| formula | space group | case | method | result | experiment |
|---|---|---|---|---|---|
| GaZn2CuTe4 | I-42m, #121 | - | hybrid DFT (HSE06) | calculated smallest direct gap 1.682 eV | - |
| PbCaBa2Se4 | P2/m, #10 | on the lattice of Ba2CaPbTe4 | RS-DDH | calculated smallest direct gap 3.093 eV | - |
| PdCs2H4 | I4/mmm, #139 | - | LDA+SOC | calculated smallest direct gap 2.390 eV | - |
| Na3CdH5 | I4/mcm | - | DFT-PBEsol | calculated smallest direct gap 3.453 eV | - |
| PbHfSi2O8 | I-4m2, #119 | - | DFT (LDA) | calculated smallest direct gap 1.551 eV | - |
| Cd4SSe2Te | I-42m, #121 | - | DFT (LDA) | calculated smallest direct gap 0.352 eV | - |
| ZnCaO2 | P3121, #152 | - | HISS | calculated smallest direct gap 4.911 eV; hole mass (harmonic mean over directions) 3.009 m_e; shear modulus (Hill average) 23.40 GPa; Young's modulus (Hill average) 65.83 GPa; elastic constant C11 163.1 GPa; elastic constant C12 134.4 GPa | - |
| Sn2Mg3Se5 | R-3m, #166 | - | r²SCANh | calculated smallest direct gap 1.460 eV | - |
| K2FrF3 | P-3m1, #164 | - | DFT-PBEsol | calculated smallest direct gap 5.332 eV | - |
| KAsF6 | R-3 | +3% uniaxial strain along [0001], other dimensions held | hybrid DFT (HSE06) | calculated smallest direct gap 8.107 eV | - |
| ilmenite-type MnGeO3 | R-3 | - | hybrid DFT (HSE06) | calculated smallest direct gap 3.734 eV; largest spin moment on one atom 4.357 μB | ordered moment 4.6 μB (for Mn, 4.2 K, time-of-flight neutron powder diffraction) |
| ZnBeTe2 | Pmn21, #31 | +1.2% uniaxial strain along [001] | r²SCAN+D3(BJ)-ATM | calculated smallest direct gap 2.336 eV | - |